First-principles data

manganese zinc selenide (MnZnSe₂) (space group P-4m2)
functional: B1WC
magnetic moment: 0.00 μ_B/atom

CsKPdCl4 (space group Pmmm)
functional: PBEsol
remark: without LO-TO splitting
highest optical phonon frequency at Γ: 333 1/cm

Ge₃MoSiW (space group Cm), +0.5% uniaxial strain along [100]
functional: MACE-MPA-0 (machine-learned potential)
energy difference ΔE with respect to the unstrained lattice: 0.376 meV per atom
longitudinal stress in uniaxial tension (+) or compression (−): 1.605 GPa

Ag-Ga compound AgGa (space group R-3m)
functional: vdW-DF3-opt2
mean atomic volume: 17.2 A^3/atom
experimental value: AgGa (Pm-3m): volume 15.94 Å³/atom (diffraction)

francium rhodium fluoride (Fr₂RhF₅) (space group P4/mmm)
functional: r²SCAN
remark: without LO-TO splitting
highest optical phonon frequency at Γ: 510 1/cm

gallium aluminum nitride (GaAl₂N₃) (space group Immm), -1.5% biaxial strain in the (010) plane
functional: r²SCAN
energy difference ΔE with respect to the unstrained lattice: 6.037 meV per atom
⟨σ∥⟩ (tension positive): -7.511 GPa

CuAu-I-type MnNi
functional: MS2
calculated energy gap: 0.00 eV
experimental value: MnNi (L1_0, P4/mmm): band gap 0 eV (a metal, no gap)

strontium thorium bromide (SrThBr₆) (space group R-3), -2% biaxial strain in the (0001) plane
functional: B1WC
calculated energy gap: 5.40 eV

ScMnAsO (space group P4/nmm)
functional: CHGNet 0.3.0 (machine-learned potential)
lowest optical phonon frequency at Γ (imaginary shown as negative): -41.55 1/cm

calcium lead fluoride (Ca₃PbF₈) (space group Pm-3m)
functional: rMS-RPBEl
heat of formation: -3.34 eV atom⁻¹

Au8SF6 (space group R-3)
functional: r²SCAN
remark: doubtful: two programs disagree under PBEsol
cell length c: 9.839 Å

lanthanum zinc nitride (La₃ZnN₃) (space group P4/mmm)
functional: vdW-DF
calculated energy gap: 0.00 eV

TiNi2Si2 (space group I4/mmm)
functional: OFR2
mean atomic volume: 12.7 A^3/atom

yttrium iridium boride (YIr₃B₂) (space group P6/mmm)
functional: PBEsol
intrinsic resistivity at 300 K: 43.2 uOhm cm

scandium barium tantalum oxide (ScBa₂TaO₆) (space group Amm2), on the lattice of ScPb2TaO6
functional: HSE06
calculated energy gap: 2.96 eV
experimental value: unstrained ScBa2TaO6 (Fm-3m): band gap 4.66 eV (powder, diffuse reflectance)

AsBr₂Cl₄NaRb₂ (space group I4/mmm)
functional: PBEsol
lowest optical phonon frequency at Γ (imaginary shown as negative): -49.34 1/cm
average high-frequency dielectric constant: 3.448
polarization-averaged long-wavelength refractive index: 1.857
optical anisotropy Δn (ne − no): 0.091

W3RhAl4 (space group Cmmm)
functional: PET-OMat-S (machine-learned potential)
heat of formation: -0.15 eV atom⁻¹

ScTaTi2P2 (space group I4mm)
functional: WC
N(E) within ~0.2 eV of EF: 0.507 states/eV per atom

Mg-Rh-Al compound Mg₂RhAl₃ (space group P6₃/mmc)
functional: r²SCAN
volumetric mass density: 3.856 g/cm3
average nearest-neighbour interatomic distance: 2.718 Å
lattice parameter along the a axis: 5.248 Å
cell length c: 8.393 Å
mean Rh-site bond distance (CN = 6): 2.580 Å

SSeTe₂Zr₂ (space group P3m1), -1% uniaxial strain along [11-20]
functional: HSE06+D3(BJ)
mean atomic volume: 25.2 A^3/atom

gallium telluride (Ga₂Te₅) (space group I4/m), +1.2% uniaxial strain along [001]
functional: PBEsol
energy difference ΔE with respect to the unstrained lattice: 0.828 meV per atom
longitudinal stress in uniaxial tension (+) or compression (−): 0.730 GPa

zirconium tantalum niobium oxide (Zr₂Ta₅NbO₁₂) (space group P1)
functional: AM05
remark: doubtful: it includes the strain energy of another functional's geometry
heat of formation: -2.71 eV atom⁻¹

Ta-Cu compound Ta₅Cu (space group Cmmm)
functional: PBEsol
remark: without LO-TO splitting
highest optical phonon frequency at Γ: 185 1/cm

TaW2Si6 (space group C222)
functional: PBEsol
N(E) within ~0.2 eV of EF: 0.244 states/eV per atom
modulus of rigidity (Hill average): 162.8 GPa
VRH Young's modulus: 392.3 GPa
ν (Hill average): 0.204
polycrystalline P-wave velocity: 6.715 km s⁻¹
transverse sound velocity vt of the polycrystalline aggregate: 4.093 km s⁻¹

As₂CuO₂Y₂Zn (space group P-4m2)
functional: MACE-MPA-0 (machine-learned potential)
lowest optical phonon frequency at Γ (imaginary shown as negative): 54.84 1/cm

vanadium gold carbide (V₂AuC) (space group R-3m)
functional: HISS
calculated energy gap: 0.00 eV

gold titanium fluoride (Au₂TiF₆) (space group P-31m), on the lattice of Ag2TiF6
functional: HSE06
remark: without LO-TO splitting
highest optical phonon frequency at Γ: 620 1/cm

AlAsInSb (space group P3m1)
functional: PBEsol
lowest optical phonon frequency at Γ (imaginary shown as negative): 41.41 1/cm
average lattice thermal conductivity at room temperature: 15.88 W/(m·K)
basal-plane (⊥ c) lattice thermal conductivity at room temperature: 16.93 W/(m·K)
κL,c(300 K): 13.78 W/(m·K)
κl,avg (300 K, no isotope scattering): 15.98 W/(m·K)

MgAg2SiTe4 (space group I-4)
functional: AM05
mean atomic volume: 30.7 A^3/atom

gallium sulfide (GaS) (space group R-3m), -1.5% uniaxial strain along [0001]
functional: rev-vdW-DF2
mean atomic volume: 21.6 A^3/atom
experimental value: unstrained GaS (P63/mmc): volume 21.57 Å³/atom (diffraction)

AgCuN₂O₂Sn₂ (space group Pm), on the lattice of CuAgGe2N2O2
functional: r²SCAN
average nearest-neighbour interatomic distance: 1.932 Å
mean Sn-site bond distance (CN = 4): 1.971 Å

sodium aluminum sulfide (NaAlS₂) (space group I-4m2)
functional: HSE06
calculated Eg^dir: 4.041 eV